Computed values

We ran DFT-PBEsol on silicon-site gallium (site 3 of 4) in Ge₂Si in #156 (8.33% Ga) and found that its unit-cell edge length a is 3.969 Å, its c-axis length is 19.37 Å, its ⟨d_NN⟩ (dopant site, 4-fold coordination) is 2.438 Å and its relative change in volume per atom is 0.374 %.

We ran DFT-r2SCAN on a neutral W vacancy (next to 6 Se) in WSSe in P-6m2 (24-atom cell, from the pure elements) (remark: doubtful: it includes the strain energy of another functional's geometry) and found that its E_form is 4.89 eV.

When tellurium-site bismuth in HfSTe in #156 (1 in 9) is calculated with DFT (LDA) (remark: doubtful: it includes the strain energy of another functional's geometry), the ΔE_sub is 1.31 eV.

We ran SevenNet-0 (machine-learned potential) on a neutral Hf vacancy in a sheet of Hf2ZrS4Te2 (36-atom cell, from the pure elements) and found that its E_form is 4.83 eV.

When tellurium-site antimony in ordered Hg₀.₅Zn₀.₅Se₀.₅Te₀.₅ in #156 (1 in 9) is calculated with SevenNet-0 (machine-learned potential), the ΔE_sub is 0.42 eV.

When ruthenium-site palladium in Al₂NiRu in #123 (12.5% Pd) is calculated with DFT-PBEsol, the unit-cell edge length a is 2.973 Å, the c-axis length is 5.680 Å, the ⟨d_NN⟩ (dopant site, 14-fold coordination) is 2.727 Å and the relative change in volume per atom is 0.169 %.

We ran DFT-PBE on MoNbS₄ in #12 (remark: doubtful) and found that its density of states within about 0.4 eV of the Fermi energy is 0.450 states/eV per atom.

When Al₂FeNi₂Zn in #6 is calculated with MACE-MPA-0 (machine-learned potential), the formation energy is -0.40 eV atom⁻¹.

We ran DFT-HSE06 on neutral interstitial nitrogen in GeN₄Si₂ in #11 (28-atom cell) and found that its calculated ε(lowest unoccupied) − ε(highest occupied) is 2.876 eV, its total spin moment m_s of the cell is 1 μ_B and its largest on-site spin moment is 0.589 μ_B.

We ran DFT-PBE on a neutral lead vacancy in PbS₂Ta in #194 (32-atom cell, from the pure elements) (remark: doubtful: it includes the strain energy of another functional's geometry) and found that its E_form is 0.37 eV.

When SiSe₂ (silicon(IV) selenide) in #72 is calculated with PBE+D3(BJ), the calculated largest energy gap near the Fermi level is 1.441 eV and the calculated ε(lowest unoccupied) − ε(highest occupied) is 1.441 eV. In the lab, SiSe2 (phase not stated) shows a band gap of 2.4 eV.

When Al substituting for Si in TiSiO4 in I-4 (1 in 4) is calculated with optB88-vdW, the calculated largest energy gap near the Fermi level is 4.091 eV and the calculated ε(lowest unoccupied) − ε(highest occupied) is 0.000 eV.

When a (112̄0)-oriented LiNbO3-type magnesium metasilicate surface (4.8 Å film) is calculated with DFT-PBEsol, the specific surface energy is 1.25 J m⁻².

When ordered In₀.₅Ga₀.₅N in #156 is calculated with PBE+D4, the calculated band gap is 0.34 eV. In the lab, In0.5Ga0.5N (alloy, wurtzite, P63mc) shows a band gap of 1.75 eV (film, 295 K, optical absorption).

We ran PET-MAD-S 1.6 (machine-learned potential) on a neutral magnesium vacancy in Al₂Mg in #164 (24-atom cell, Al-rich) and found that its E_form is 0.89 eV.

When a (0 0 1)-oriented IrSi₂Ti surface in #11 (6.0 Å film) is calculated with DFT (LDA), the work function φ is 4.98 eV.

When an isolated sheet of InTe (indium(II) telluride) in #160 (3 layers) is calculated with PBE0@PBE, the calculated band gap is 1.69 eV. In the lab, InTe (P63/mmc) shows a band gap of 2.1 eV (film, 1 layer, scanning tunnelling spectroscopy).

When an isolated sheet of orthorhombic stannous selenide in #62 (2 layers) is calculated with DFT (LDA), the calculated E_g^dir is 0.957 eV. Experimentally, bulk SnSe (Pnma) has a smallest direct gap of 1.3 eV.

We ran DFT-PBE on a (1 1 0) slab of SiO₂ (silicon(IV) oxide) in #20 (8.8 Å film) and found that its EA is 4.49 eV. Experimentally, SiO2 (amorphous) has an electron affinity of 0.9 eV (300 K, approximate).

When ordered Cd₀.₅Zn₀.₅O in #21 is calculated with SevenNet-0 (machine-learned potential), the mean atomic volume is 14.6 Å3/atom.

When a (1 0 0)-oriented tetragonal hafnium(IV) oxide surface (9.0 Å film) is calculated with PBE0@PBE, the calculated E_g^dir is 5.661 eV. As measured, bulk HfO2 (phase not stated) has a smallest direct gap of 5.9 eV.

We ran DFT-PBE on CIn₂S in #160 and found that its unit-cell edge length a is 3.849 Å, its c-axis length is 20.16 Å, its mass per unit volume is 5.272 g/cm^3, its average distance from each atom to its closest neighbor is 2.298 Å and its smallest interatomic separation is 2.177 Å.

We ran DFT-PBE on a (112̄0)-oriented CuPt-ordered Ga₀.₅Al₀.₅As surface (6.0 Å film) (remark: doubtful: it includes the strain energy of another functional's geometry) and found that its specific surface energy is 0.67 J m⁻².

We ran PBE+D3(BJ) on N substituting for O (site 3 of 4) in Mg6ZnO7 in R-3m (4.76% N) and found that its total spin moment m_s of the cell is 1 μ_B and its largest on-site spin moment is 0.577 μ_B.

When bismuth-site antimony in Bi₂Cs in #227 (1 in 16) is calculated with DFT-PBE (remark: doubtful: it includes the strain energy of another functional's geometry), the ΔE_sub is 0.09 eV.

When tungsten-site zirconium (site 1 of 4) in MoN₃W₂ in #156 (25% Zr) is calculated with DFT-PBEsol, the density of states within about 0.4 eV of the Fermi energy is 0.665 states/eV per atom.

When a film, in (110) orientation, of GaSb (gallium(III) antimonide) (about 9 Å thick, with P for the outermost Sb) is calculated with DFT (LDA), the valence band maximum below the vacuum level is 5.09 eV.

We ran r2SCAN+D3(BJ) on BiSbSeTe₂ in #6 (remark: doubtful: it includes the strain energy of another functional's geometry) and found that its formation energy is -0.23 eV atom⁻¹.

We ran r2SCAN+rVV10 on Hf₂Se₅TeZr in #156 and found that its density of states within about 0.4 eV of the Fermi energy is 0.115 states/eV per atom.

When BCa₃N₃ in #123 is calculated with mBJ, the calculated largest energy gap near the Fermi level is 1.738 eV and the calculated ε(lowest unoccupied) − ε(highest occupied) is 1.738 eV.

We ran MS2 on a (0 0 1) slab of Zr (zirconium) in #225 (11.2 Å film) and found that its density of states within about 0.2 eV of the Fermi energy is 1.776 states/eV per atom.

We ran DFT-PBE on a (112̄0)-oriented BrNTi₂ surface in #187 (7.7 Å film) and found that its average distance from each atom to its closest neighbor is 2.201 Å, its vertical distance between the film's topmost and bottommost nuclei is 7.821 Å and its smallest interatomic separation is 1.966 Å.